Simulation summary

Hg4Hf5N4 [R-3m] | DFT-r2SCAN | V/N: 16.3 Å3/atom
Al2TaMo2N6 [Cmcm] | DFT-r2SCAN | V/N: 9.9 Å3/atom
MgS [P6_3/mmc] | DFT-r2SCAN | V/N: 21.1 Å3/atom; vs measured: MgS (Fm-3m): volume = 17.61 Å³/atom (diffraction)
ZnAlPS [Cc] | DFT-r2SCAN | V/N: 20.0 Å3/atom
Sr3Cd2As2Se2 [Pnnm] | r2SCAN+rVV10 | V/N: 28.1 Å3/atom
LuNpS2 [R-3m] | DFT-r2SCAN | V/N: 21.0 Å3/atom
Sr3CaNb4Si2O14 [P2_1] | SCAN | V/N: 13.3 Å3/atom
tetrarooseveltite (BiAsO4) | r2SCAN+rVV10 | V/N: 12.5 Å3/atom; vs measured: volume = 12.58 Å³/atom (diffraction)